Computed values

Task: estimate the SevenNet-l3i5 (machine-learned potential) result for monoclinic Fe2PtPdNi8 (#6).
Answer: bulk modulus B 206 GPa

Q: What does PBE give for Al4AsP3 (P-43m)?
A: The bulk modulus B is 78 GPa.

Task: estimate the PBE result for tetragonal Na3NbO8 (#121) (+2% biaxial strain in the (001) plane).
Answer: E_strained − E_unstrained 3.318 meV atom⁻¹ and mean biaxial stress (tension positive) 2.107 GPa

Task: estimate the r2SCAN result for Mg2TiSiO6 (Cm) (on the lattice of Mg2SiGeO6) (remark: doubtful).
Answer: me* 1.76 m₀

Q: What does revPBE give for hcp Ni (P63/mmc) (-1.5% biaxial strain in the (0001) plane) (remark: without LO-TO splitting)?
A: The highest optical phonon frequency at Γ is 253 cm-1.

Q: What does PBE give for skutterudite IrSb3?
A: The bulk modulus B is 98 GPa.
Experimentally, it has a bulk modulus of 105 GPa (skutterudite).

Q: What does rSCAN give for half-Heusler ScPdSb (#216)?
A: The theoretical band gap is 0.34 eV.
In the lab, it shows a band gap of 0.23 eV.

Q: What does revPBE give for cubic CoGa2O4 (#227) (+2% uniaxial strain along [110], other dimensions held)?
A: The theoretical band gap is 0.68 eV.
In experiments on CoGa2O4 (Fd-3m), the optical gap is 3.55 eV (single crystal, melt-grown bulk, ellipsometry).

Q: What does MACE-MPA-0 (machine-learned potential) give for rhombohedral SnSi6C4Ge3 (#160)?
A: The cell volume per atom is 14.7 Å^3/atom.

Q: What does PBE give for trigonal MnCoSeTe (#156) (remark: doubtful)?
A: The total magnetic moment per atom is 0.74 μB/atom.

Q: What does MACE-MPA-0 (machine-learned potential) give for rhombohedral Mn4SSeTe2 (#160)?
A: The Voigt–Reuss–Hill shear modulus is 14.73 GPa, the Young's modulus E in the Hill approximation is 38.96 GPa, the elastic stiffness c11 is 60.07 GPa, the elastic stiffness c12 is 26.30 GPa, the elastic stiffness c13 is 23.33 GPa and the elastic stiffness c33 is 62.99 GPa.

Task: estimate the LDA result for CdCl2-type NiCl2 (R-3m) (at 1.5 GPa) (remark: without LO-TO splitting).
Answer: highest optical phonon frequency at Γ 291 cm-1

Q: What does MACE-MPA-0 (machine-learned potential) give for rhombohedral Sb2FeGaO6 (#146)?
A: The cell volume per atom is 13.5 Å^3/atom.

Task: estimate the PET-OMAD-S (machine-learned potential) result for monoclinic ZrTiWSi6 (#3) (+0.75% biaxial strain in the (001) plane).
Answer: cell volume per atom 14.5 Å^3/atom

Q: What does GFN1-xTB (tight binding) give for rock-salt PbTe (Fm-3m) (-1.5% uniaxial strain along [111]) (remark: without LO-TO splitting)?
A: The highest optical phonon frequency at Γ is 30 cm-1.
Experimentally, unstrained PbTe (rocksalt, Fm-3m) has a highest zone-centre phonon of 25.81 cm⁻¹ (single crystal, 100 K, inelastic neutron scattering).

Q: What does PBEsol give for orthorhombic CoFe (#25)?
A: The DOS within ~0.2 eV of EF is 0.880 states/eV per atom, the electron spin polarization in an energy window around EF is -63.97 % and the largest atomic spin magnetic moment is 2.655 Bohr magnetons.
As measured, CoFe (Pm-3m) has an ordered moment of 2.8 μB (for Fe, ordered alloy, approximate, neutron diffraction and magnetization).

Q: What does rev-vdW-DF2 give for monoclinic SnGeSeTe (#6)?
A: The theoretical band gap is 0.27 eV.

Task: estimate the HSE06@PBE result for Zn2SiGeN4 (Pc) (-1% biaxial strain in the (001) plane).
Answer: theoretical Eg^dir 4.348 eV

Q: What does PBE give for hexagonal Ti5CoSb3 (#193)?
A: The ΔEf is -0.49 eV per atom.

Task: estimate the PBE result for orthorhombic TiIr3Al8 (#65).
Answer: DOS within ~0.4 eV of EF 0.374 states/eV per atom

Q: What does PBEsol give for rhombohedral InGaAl2O6 (#146) (-2.4% uniaxial strain along [0001])?
A: The theoretical band gap is 3.07 eV.

Task: estimate the PET-OMat-S (machine-learned potential) result for rock-salt GeC (+3% biaxial strain in the (001) plane, other dimensions held).
Answer: E_strained − E_unstrained 23.01 meV atom⁻¹ and mean biaxial stress (tension positive) 10.42 GPa

Q: What does PBE give for a two-dimensional crystal of PtTe2?
A: The theoretical band gap is 0.75 eV.

Q: What does vdW-DF-cx give for BiTe (R-3m) (-1% biaxial strain in the (0001) plane)?
A: The DOS within ~0.2 eV of EF is 0.650 states/eV per atom, the E_strained − E_unstrained is 1.073 meV atom⁻¹ and the mean biaxial stress (tension positive) is -0.509 GPa.